DFT results

Q: What does r²SCAN+U give for gallium ferrite (R-3)?
A: The maximum atomic magnetic moment μ_max is 3.96 Bohr magnetons, the magnetization is 0.00 T and the FM stabilisation energy against the most favourable competing order is -14.5 meV per magnetic atom.
Experiment gives FeGaO3 (Pc2_1n, Pna21) an ordered moment of 4.5 μB (for Fe, Fe2 site). Experiment gives FeGaO3 (orthorhombic Pc2_1n, Pna21) a saturation moment per atom of 0.09 μB (ceramic, 5 K, vibrating sample magnetometry).

Q: What does r²SCAN+rVV10 give for Nb2CuSi2 (Immm)?
A: The theoretical density is 7.04 g/cm³, the E_hull (compound itself excluded from the hull) is 25 meV per atom, the cohesive energy Ec is 6.03 eV/atom and the total density of states (TDOS) at EF is 0.42 per eV per atom.

Task: estimate the DFT-r2SCAN result for the (001) surface of MgGeAs2 (I-42d).
Answer: specific surface energy 0.81 J/m2

Task: estimate the r²SCAN+rVV10 result for SrAs2P (C2/m).
Answer: modulus of rigidity 26 GPa and Young's modulus 66 GPa